1. AlB2-type MnB₂ in P6/mmm, #191, Pd_Mn, 1-in-8 replacement: r²SCAN (remark: not the ground state) DOS near E_F (about ±0.4 eV) 0.387 states/eV per atom, near-E_F spin polarization 55.79 %, M_tot per cell 21.1 μ_B, largest on-site spin moment 3.182 μ_B
2. MgZrO3 in R-3, (0001) surface, 9.4 Å film: HISS IP 7.34 eV
3. cubic Ba1 Ga1 Pd1 in P2₁3, #198: GGA-PBEsol (remark: without LO-TO splitting) top zone-centre optical mode 218 cm-1
4. Sn4S6SeTe in Cm, Sb substituting for Sn (next to 5 S and 1 Te), 1 in 8: HSE (remark: doubtful: it includes the strain energy of another functional's geometry) energy of substitution 1.02 eV
5. (100) tetragonal Ge2 Ta3 surface in P4/mbm, #127, film 6.8 angstroms in thickness: HSE03 DOS near E_F (about ±0.2 eV) 0.757 states/eV per atom
6. cubic C6 Mn23 in Fm3̄m, #225, Al_Mn (3-fold site), 1-in-23 replacement: GGA-PBEsol (remark: doubtful) DOS near E_F (about ±0.4 eV) 1.056 states/eV per atom, near-E_F spin polarization 5.30 %, M_tot per cell 9.163 μ_B, largest on-site spin moment 1.891 μ_B
7. In3Ga2As5 in C2: MACE-MPA-0 (machine-learned potential) (remark: without LO-TO splitting) top zone-centre optical mode 235 cm-1; vs lab value: In0.6Ga0.4As (alloy, F-43m): highest zone-centre phonon = 255 cm⁻¹ (far-infrared reflectivity)
8. cubic Mg1 Se4 Zn3 in P4̄3m, #215, Te_Se, 1-in-16 replacement: r²SCAN lattice constant a 5.766 Å, mean distance between the dopant and its 4 nearest neighbours 2.637 Å, relative variation of the volume per atom 1.526 %
9. rhombohedral Ni6 Pt1 in R3̄m, #166: PET-OMat-S (machine-learned potential) volume per atom 11.7 Å3/atom
10. CaZnSn in Pnma, (001) surface, 4.0 Å film: HSE theoretical lowest direct bandgap 0.817 eV
11. Rh3CoAl4 in P4/mmm, neutral Rh-on-Al antisite (8-fold site), 32-atom cell, from the pure elements: GGA-PBEsol energy of formation 3.15 eV
12. La2Pd6Sn in P-3, neutral La interstitial, 27-atom cell: HSE (remark: doubtful: the average over energy may be far from the value at the Fermi level itself, and can even change the other way) DOS near E_F (about ±0.4 eV) 0.409 states/eV per atom